Calculations on rhombohedral LiAgTaNbO6 (R3, No. 146) with PW91 yield a CBM effective mass of 1.40 mₑ. With DFT (PBEsol), we obtain for rhombohedral CdAl4 (R-3m, No. 166) (+2% uniaxial strain along [11-20], other dimensions held) an average nearest-neighbor distance of 2.851 Å, a minimum first-shell distance around Al of 2.829 Å and a largest Al–ligand distance in the first coordination shell of 3.109 Å. With DFT (PBEsol), we obtain for monoclinic InGa6AlN8 (Pm, No. 6) (-0.5% biaxial strain in the (010) plane) an average volume per atom of 11.6 Å³/atom. In experiments on HfGeO4 (I41/a), the volume is 10.34 Å³/atom (diffraction). With r2SCAN meta-GGA, we obtain for HfGeO4 (P-421m) an average volume per atom of 10.9 Å³/atom. With EAM (force field), we obtain for cubic PdPt3 (Pm-3m, No. 221) a polycrystalline P-wave velocity of 4.378 km s⁻¹, a transverse elastic wave velocity in the polycrystal of 1.824 km s⁻¹ and a ΘD (elastic) of 249.7 K. With PET-OMat-S+D3(BJ) (machine-learned potential), we obtain for orthorhombic ZrSnO4 (Cmmm, No. 65) an average volume per atom of 12.7 Å³/atom. With vdW-DF2, we obtain for monoclinic CuSbBr4 (P2/m, No. 10) (remark: without LO-TO splitting) a maximum zone-center phonon frequency (no LO-TO splitting) of 177 cm^-1. With DFT (PBE), we obtain for monoclinic ordered Mg0.5Zn0.5Te (Cm, No. 8) (Cm order with 54% unlike pairs) an energy difference ΔE with respect to the Cm arrangement having 58% dissimilar-atom pairs of 3.152 meV/atom. Measurements on unstrained Na3Sb (α, P63/mmc) find a band gap of 1.1 eV. With HSE06 hybrid DFT, we obtain for Na3As-type sodium antimonide (+0.75% biaxial strain in the (0001) plane) a calculated VBM–CBM gap of 1.03 eV. With DFT (PBEsol), we obtain for orthorhombic YSc2In2N5 (Immm, No. 71) (+1% biaxial strain in the (100) plane) a direction-averaged hole mass mh (harmonic mean) of 0.420 mₑ, an E_strain of 2.861 meV/atom and a mean in-plane normal stress in the tension-positive convention of 3.864 GPa. With DFT (PBE), we obtain for monoclinic TiCSi2O8 (C2, No. 5) an average volume per atom of 12.8 Å³/atom. Calculations on a freestanding sheet of ordered Hf0.8Zr0.2Se2 (+4.8% biaxial strain in its plane) with DFT (PBEsol) yield a calculated minimum direct band gap of 0.919 eV.